First-principles data

Formula  Symmetry  System  Functional  Result  measured
GeTe  C2/m  -  r2SCAN+D3(BJ)  mean atomic volume 31.3 A^3/atom  GeTe (Fm-3m): volume 27.16 Å³/atom (diffraction)
Hg2Mg2SSe5Zn2  Cm  -  DFT-PBEsol  E_f -0.68 eV per atom  -
C2N2TaTi3  R-3m  point defect Nb_Ta, 1 in 4  BLYP  density of states within about 0.4 eV of the Fermi energy 0.391 states/eV per atom  -
Al9InSb10  P1  neutral point defect v_Al (site 3 of 9), 40-atom cell  DFT (r2SCAN)  average outward displacement of the defect's nearest neighbors -0.163 Å; maximum displacement of a host atom from its unrelaxed position 0.273 Å  -